Calculated properties

PET-OMat-S (machine-learned potential) run on Nb₂SnC MAX phase finished: volume = 16.1 Å³/atom
HSE06@PBE run on Zn₂PBr, 2D sheet, uniaxially strained by -1.5% along a shortest lattice vector (remark: doubtful) finished: ionization energy = 4.72 eV
WC run on V4GeSn3 (space group Cm) finished: density of states within about 0.2 eV of the Fermi level = 0.926 states/eV per atom
GFN1-xTB (tight binding) run on CuAu-ordered GaAlAs2 (space group P-4m2), -1.5% biaxial strain in the (001) plane finished: energy relative to the unstrained cell = 2.771 meV/atom, mean in-plane stress, positive in tension = -1.322 GPa
r2SCAN meta-GGA run on Ca2Cu2VO5 (space group Cmmm) finished: largest spin moment on one atom = 1.330 μB
EAM (force field) run on B2 FeCo (space group Pm3̄m, #221) finished: bulk modulus = 188 GPa; vs observed: bulk modulus = 188 GPa (300 K)
GGA-PBE run on Pd₃Ni₅Si₈ (space group Pm, #6), biaxial ε_∥ = -1.5%, (010) plane finished: density of states within about 0.4 eV of the Fermi level = 0.291 states/eV per atom, energy relative to the unstrained cell = 3.252 meV/atom, mean in-plane stress, positive in tension = -2.645 GPa
GGA-PBE run on GeSiO4 (space group F-43m), on the lattice of HfSiO4 finished: lowest optical phonon at the zone centre (negative if imaginary) = 150.0 cm⁻¹
PBE+U run on EuTl4Te3 (space group I4/mcm) finished: net magnetic moment = 0.00 μB/atom
r2SCAN meta-GGA run on ZrTaGe₂Si₂ (space group C2, #5) (remark: doubtful: it includes the strain energy of another functional's geometry) finished: formation energy = -0.39 eV/atom
HSEsol run on AlIn₃P₄ (space group P4̄3m, #215), at the lattice parameters of AlIn₃As₄ finished: calculated band gap = 1.02 eV; vs observed: AlIn3P4 (alloy, P63mc): band gap = 2.05 eV (nanostructure, 300 K, cathodoluminescence)
GGA-PBE run on RbKLa₂S₄ (space group C2/m, #12) finished: mean distance from the S site to its 6 nearest neighbours = 3.134 Å
PBE+D2 run on In3GaSe3S (space group P3m1), -1.5% biaxial strain in the (0001) plane finished: calculated smallest direct gap = 0.740 eV
MACE-MPA-0 (machine-learned potential) run on Pb₂ZrTaO₆ (space group P4/mmm, #123) (remark: without LO-TO splitting) finished: highest zone-center phonon frequency = 600 cm-1
GGA-PBE run on Zr₂Cr₃Ru (space group P6₃/mmc, #194) finished: lattice constant a = 4.994 Å, lattice constant c = 8.590 Å
GGA-PBEsol run on Al₄In₇GaN₁₂ (space group P3m1, #156) finished: volume = 13.4 Å³/atom
MACE-MPA-0 (machine-learned potential) run on Nb₂IrCo (space group P4/mmm, #123) finished: bulk modulus = 225 GPa
GW (G0W0 from PBE) run on YOCl (space group P4/nmm) finished: calculated smallest direct gap = 6.507 eV
GGA-PBE run on CoPd₂Si₆ (space group P3̄m1, #164) finished: density = 5.414 g/cm³, mean distance to the nearest neighbour = 2.384 Å, lattice constant a = 3.929 Å, lattice constant c = 10.10 Å, mean distance from the Pd site to its 8 nearest neighbours = 2.498 Å
PBE0 run on ScBiAl₂O₆ (space group R3, #146) (remark: doubtful: the step to a band edge, which was taken from another method's bands, may not hold here) finished: calculated band gap = 4.97 eV
Stillinger-Weber (force field) run on Cd₂Hg₂STe₃ (space group Pm, #6), biaxial ε_∥ = -1.2%, (100) plane finished: volume = 31.0 Å³/atom
r2SCAN meta-GGA run on cubic perovskite PbMoO₃ (space group Pm3̄m, #221), under 2 GPa pressure finished: volume = 12.5 Å³/atom
GFN1-xTB (tight binding) run on WSeS, 2D sheet finished: calculated band gap = 2.10 eV
rev-vdW-DF2 run on MoReSe₄ (space group Cm, #8), uniaxial strain ε = -2.4% along [100] finished: density of states within about 0.2 eV of the Fermi level = 0.444 states/eV per atom, energy relative to the unstrained cell = 1.887 meV/atom, uniaxial stress, positive in tension = -1.170 GPa